Cu3OS5Zn3 [#156], pressure: 3 GPa by PBE+D3(BJ) → density of states within about 0.4 eV of the Fermi level 0.233 states/eV per atom
HfSTe, sheet, +1% biaxial strain in its plane by PBE (remark: doubtful: the gap is so narrow that the bands may be crossed or inverted) → theoretical band gap 0.1 eV
CdZnSe2 [R3m] by PBEsol → density 5.532 g/cm³, mean distance to the nearest neighbour 2.490 Å, lattice constant a 4.132 Å, lattice constant c 20.45 Å, shortest distance from Cd to another atom 2.598 Å
quartz-type GaO4P by LDA (remark: doubtful) → hole mass (harmonic mean over directions) 3.422 m_e
InGaN2 [Pna21] by PET-OMAD-S (machine-learned potential) → volume 13 Å³ per atom
Ge2SiSn [#115] by PBEsol → shear modulus (Hill average) 40.02 GPa, Young's modulus (Hill average) 99.32 GPa, elastic constant C11 121.4 GPa, elastic constant C12 26.49 GPa, elastic constant C13 43.79 GPa, elastic constant C33 104.0 GPa
HgSTeZn [#156] by Stillinger-Weber (force field) → volume 27 Å³ per atom
Bi2S6Ti [#43] by PBE (remark: doubtful) → mean electron effective mass 0.80 electron masses
SnSi2 [Fm-3m] by GFN1-xTB (tight binding) → energy relative to the Imm2 structure 700.7 meV/atom
CsMn2P2 [#139], -1.5% isotropic strain within the (110) plane by PBE → density of states within about 0.2 eV of the Fermi level 0.649 states/eV per atom, spin polarisation near the Fermi level -66.97 %, largest spin moment on one atom 1.871 μB, energy relative to the unstrained cell 3.899 meV/atom, mean in-plane stress, positive in tension -1.890 GPa [observed: CsMn2P2 (I4/mmm): ordered moment = 2.94 μB (for Mn, at 3.5 K, by neutron diffraction, on a powder)]
ferroelectric LiO3Ta [#161] by PBEsol (remark: without LO-TO splitting) → highest zone-center phonon frequency 906 cm⁻¹
La2NiGeO6 [R-3] by r2SCAN → theoretical gap between filled and empty bands at the mesh's k-points, which can be wider than the band gap (0 if under 0.1 eV) 2.55 eV
Si7Sn [#160] by PET-OMAD-S (machine-learned potential) → volume 22 Å³ per atom
O4SiZr [#216] by GW (G₀W₀@PBE) → theoretical band gap 6.9 eV [observed: O4SiZr (I41/amd): band gap = 7.1 eV (estimate from synchrotron-excited luminescence spectra)]
InN4Sc2Y [#119] by PBE → elastic constant C13 108.4 GPa, elastic constant C33 307.8 GPa, elastic constant C44 130.7 GPa, Poisson's ratio (Hill average) 0.225, longitudinal speed of sound in a polycrystal 7.612 km/s, transverse speed of sound in a polycrystal 4.536 km/s
Ge4ScTa [#22], uniaxial [100] strain of +0.8% by PBE → longest distance from Sc to its first shell of neighbours 2.989 Å, mean transverse strain -0.134 %